Computed values

Formula	Space group	System	Theory	Remark	Result	observed
cubic K4TiSe4	P-43m	-	PBEsol	without LO-TO splitting	maximum zone-center phonon frequency (no LO-TO splitting) 335 1/cm	-
rhombohedral ordered Hf0.5Ti0.5Se2	R-3m	-	PBEsol	-	DOS near E_F (about ±0.2 eV) 0.554 states/eV per atom	-
trigonal CdZn2S3	P3m1	-	PBE	-	static dielectric constant κ 9.9	-
Bh CoPt	P-6m2	-	LDA	-	DOS near E_F (about ±0.2 eV) 1.013 states/eV per atom; average Fermi velocity 3.602 10⁵ m/s; spin polarisation near the Fermi level -63.56 %; maximum site-projected spin moment 1.857 Bohr magnetons	CoPt (P4/mmm): ordered moment 1.7 μB (powder, for Co, neutron diffraction)
rhombohedral AlBiFe2O6	R3	-	MACE-MPA-0 (machine-learned potential)	without LO-TO splitting	maximum zone-center phonon frequency (no LO-TO splitting) 579 1/cm	-
trigonal ordered CdS0.25Se0.25Te0.5	P3m1	P3m1 ordering, 10% unlike pairs	SevenNet-l3i5 (machine-learned potential)	-	ΔE relative to the P3m1 ordered structure (20% unlike pairs) 0.372 meV/atom	-
tetragonal BaCr2SnO6	P4/mmm	lattice fixed to that of BaTi2SnO6	PBEsol	-	DOS near E_F (about ±0.2 eV) 0.614 states/eV per atom; spin polarisation near the Fermi level 99.95 %; maximum site-projected spin moment 2.003 Bohr magnetons	-
orthorhombic Lu2CoRu5B4	Cmmm	+1% (010) biaxial strain	PET-OMAD-S (machine-learned potential)	-	V/N 12.4 Å³ per atom	-
wurtzite GaN	P63mc	at 3 GPa	PBE	-	lattice parameter along the a axis 3.201 Å; unit cell dimension c 5.215 Å; ρ 6.010 g/cm3; mean NN distance 1.957 Å; d_min(Ga–first shell) 1.957 Å; first-shell Ga bond distance (max.) 1.964 Å	GaN (P63mc) at ambient pressure: density 6.1 g/cm³ (298 K); GaN (hexagonal, P63mc) at ambient pressure: a = 3.189, c = 5.182 Å (300 K)
trigonal SnSi5C6	P3m1	-2.4% (0001) biaxial strain	TPSS	-	m_e* 0.53 m₀	-
rhombohedral ordered CdS0.8Se0.2	R3m	-	LDA	doubtful: it includes the strain energy of another functional's geometry	E_form -0.65 eV per atom	-
monoclinic V2H	C2/m	+3% (001) biaxial strain	PBE	-	lattice parameter along the a axis 4.576 Å; unit-cell edge length b 3.045 Å; unit cell dimension c 4.347 Å; ρ 5.690 g/cm3; mean NN distance 1.799 Å; d_min(H–first shell) 1.799 Å	V2H (C2/m): a = 4.457, b = 3.002, c = 4.476 Å (powder, 300 K, on the paper's own axes)
NaOH	Pbcm	+1.5% biaxial strain in the (010) plane, other dimensions held	PBEsol	-	mean NN distance 1.447 Å; d_min(H–first shell) 0.988 Å; first-shell H bond distance (max.) 0.988 Å	-
rock-salt WC	-	biaxially strained by -1.5% in the (110) plane, cell otherwise fixed	MACE-MPA-0 (machine-learned potential)	without LO-TO splitting	maximum zone-center phonon frequency (no LO-TO splitting) 198 1/cm	-
Ir2WTiO8	Pm	-	PW91	-	DOS near E_F (about ±0.4 eV) 0.410 states/eV per atom	-
ordered W0.5Mo0.5S2	-	sheet	PBEsol	-	lattice parameter along the a axis 3.144 Å; unit-cell edge length b 5.445 Å; mean NN distance 2.394 Å; vertical distance between the top and bottom atoms 3.127 Å; d_min(W–first shell) 2.392 Å; first-shell W bond distance (max.) 2.398 Å	-
cubic NaCaHfNbO6	F-43m	-	PBEsol	-	ρ 5.537 g/cm3; mean NN distance 2.148 Å; lattice parameter along the a axis 8.023 Å; average nearest-neighbor distance at the 12-coordinate Na site 2.837 Å	-
hexagonal Ta2CN	P-6m2	uniaxial ε_[0001] = +2.4%, ε_⊥ = 0	PBEsol	-	DOS near E_F (about ±0.2 eV) 0.547 states/eV per atom; average Fermi velocity 3.744 10⁵ m/s	-
Li2TaVO6	R3	-	GW (G₀W₀@PBE)	-	calculated band gap E_g 4.10 eV	-
trigonal AuCuIn2	P-3m1	-	MS2	-	calculated band gap E_g 0.00 eV	-
trigonal IrRhAl	P3m1	-	MACE-MPA-0 (machine-learned potential)	-	V/N 14.1 Å³ per atom	-
trigonal W2N	P-31m	+2% (0001) biaxial strain	PBE	-	DOS near E_F (about ±0.2 eV) 0.456 states/eV per atom; ΔE vs. the undeformed cell 9.202 meV/atom; average in-plane stress (σ_xx + σ_yy)/2 (tensile > 0) 6.540 GPa	-
monoclinic Sb2Se3	C2/m	-	PBE+D4	-	V/N 26.5 Å³ per atom	Sb2Se3 (Pnma): volume 26.92 Å³/atom (diffraction)
tetragonal ordered Ga0.5Al0.5P	P-4m2	lattice fixed to that of GaAlAs2	PBEsol	-	VRH shear modulus G 44.65 GPa; E_VRH 102.9 GPa; C11 114.8 GPa; C12 6.55 GPa; C13 26.78 GPa	-
SiO2	P213	-	rigid-ion Morse (force field)	-	V/N 14.2 Å³ per atom	volume 15.29 Å³/atom (diffraction)
monoclinic CuZr	Cm	+2% (100) biaxial strain	PBE	-	V/N 17.8 Å³ per atom	-
PbZnS2	P3m1	-	HSE06@PBE	-	calculated minimum direct band gap 2.337 eV	-
monoclinic GeC3O8	C2	uniaxial ε_[100] = +3%, ε_⊥ = 0	mBJ	-	calculated minimum direct band gap 6.707 eV	-
cubic ordered Mg0.25Zn0.75S	Pm-3m	-	LDA	-	E_form -0.86 eV per atom	-
orthorhombic Ga3Al2N2As3	Imm2	-	PBE	-	V/N 18.0 Å³ per atom	-
cubic NbN	Fm-3m	lattice fixed to that of HfN	PW91	-	DOS near E_F (about ±0.2 eV) 0.540 states/eV per atom	-
CdI2-type SiS2	P-3m1	-	PBE+D3(BJ)	-	lowest zone-centre optic mode frequency (negative when imaginary) 234.9 1/cm; mean high-frequency relative permittivity 7.123; polarization-averaged long-wavelength refractive index 2.669	-